{"compound": "Sb2OS2", "system": "sheet, +1.2% uniaxial strain in its plane, at right angles to a shortest lattice vector", "method": "PBEsol+D3", "CBM depth below vacuum [eV]": 3.49}
{"compound": "ordered Si0.5Ge0.5", "space_group": "I-4m2, tetragonal", "method": "Tersoff (force field)", "atomic volume [Å^3/atom]": 21.3}
{"compound": "L10 MnGa", "space_group": "P4/mmm", "system": "at 3 GPa", "method": "DFT-PBE", "atomic volume [Å^3/atom]": 13.1}
{"compound": "LaAlP2", "space_group": "P3m1, trigonal", "method": "PET-OMAD-S (machine-learned potential)", "remark": "without LO-TO splitting", "highest Γ-point phonon frequency [cm^-1]": 402}
{"compound": "Al2Hf2O7", "space_group": "C2/m, monoclinic", "method": "DFT (r2SCAN)", "effective mass of electrons [m₀]": 0.60}
{"compound": "ZrRu2N3", "space_group": "Immm, orthorhombic", "method": "DFT-PBEsol", "calculated bandgap [eV]": 0.00}
{"compound": "La2PtO4", "space_group": "I4/mmm, tetragonal", "system": "at a pressure of 2 GPa", "method": "DFT-PBE", "atomic volume [Å^3/atom]": 15.0}
{"compound": "Mn6ZnSi4", "space_group": "R-3m, rhombohedral", "method": "DFT-PBE", "largest single-site spin moment (m_max) [μ_B]": 1.760}
{"compound": "Ta3Zr2NbN3", "space_group": "Cm", "system": "+0.5% biaxial strain in the (001) plane", "method": "DFT-PBE", "near-Fermi-level density of states (DOS, window half-width ≈ 0.2 eV) [states/eV per atom]": 0.334}
{"compound": "In2AsSb", "space_group": "Cm", "method": "PET-OMat-S (machine-learned potential)", "atomic volume [Å^3/atom]": 26.4}
{"compound": "WMo2VSe8", "space_group": "P-6m2", "system": "+1% biaxial strain in the (0001) plane", "method": "rVV10", "calculated bandgap [eV]": 0.00}
{"compound": "Ta2TiIrO8", "space_group": "Imm2", "method": "DFT-PBE", "density [g/cm^3]": 8.743, "mean nearest-neighbor separation [angstrom]": 2.002, "lattice constant a [angstrom]": 6.811, "lattice parameter b [angstrom]": 6.845, "c-axis lattice parameter [angstrom]": 5.947, "average Ir-site bond length (6 nearest neighbors) [angstrom]": 2.072}
{"compound": "EuMnSb2", "space_group": "I4/mmm, tetragonal", "method": "PW91", "remark": "not the ground state", "magnetic moment [μB per atom]": 2.62}
{"compound": "α-MoCl3", "space_group": "C2/m", "system": "-2.4% biaxial strain in the (001) plane", "method": "rVV10", "longest Cl–neighbour distance in the first coordination sphere [angstrom]": 2.523, "out-of-plane strain normal to (001) [%]": 1.527}
{"compound": "SrMn2O4", "space_group": "C2/c", "method": "PET-OMat-S (machine-learned potential)", "lowest Γ-point phonon frequency excluding acoustic modes (imaginary reported as negative) [cm^-1]": 21.81}
{"compound": "ordered Mo0.25W0.75S2", "space_group": "R3m, rhombohedral", "system": "-0.75% biaxial strain parallel to (0001)", "method": "hybrid DFT (HSE06)", "calculated bandgap [eV]": 1.47, "expt.": "Mo0.25W0.75S2 (R3m): optical gap 1.9 eV (nanostructure, 1 layer, 295 K, reflectance contrast)"}
{"compound": "BaCoSb", "space_group": "Pnma, orthorhombic", "method": "DFT-PBE", "lattice constant a [angstrom]": 8.608, "lattice parameter b [angstrom]": 4.284, "c-axis lattice parameter [angstrom]": 10.00}
{"compound": "CoPdNi2", "space_group": "I4/mmm, tetragonal", "method": "EAM (force field)", "bulk modulus K [GPa]": 162}
{"compound": "molybdenum mononitride", "space_group": "P63mc, hexagonal", "method": "DFT-PBEsol", "lowest Γ-point phonon frequency excluding acoustic modes (imaginary reported as negative) [cm^-1]": 97.40}
{"compound": "HfSn3O8", "space_group": "Pmmm, orthorhombic", "system": "+3% biaxial strain parallel to (010)", "method": "DFT-PBEsol", "remark": "without LO-TO splitting", "highest Γ-point phonon frequency [cm^-1]": 729}
{"compound": "Ta2Nb2V3N7", "space_group": "C2/m, monoclinic", "method": "DFT (r2SCAN)", "atomic volume [Å^3/atom]": 10.0}
{"compound": "Ni4AlAs3", "space_group": "P-3m1", "system": "P-3m1 order with 25% unlike pairs", "method": "DFT-PBEsol", "density [g/cm^3]": 7.340, "mean nearest-neighbor separation [angstrom]": 2.390, "lattice constant a [angstrom]": 3.609, "c-axis lattice parameter [angstrom]": 19.52}
{"compound": "GeSn2N4", "space_group": "Pm, monoclinic", "method": "DFT-PBEsol", "atomic volume [Å^3/atom]": 14.8}
{"compound": "Hf8Al2C3N3", "space_group": "P-3m1, trigonal", "method": "MACE-MPA-0 (machine-learned potential)", "atomic volume [Å^3/atom]": 14.0}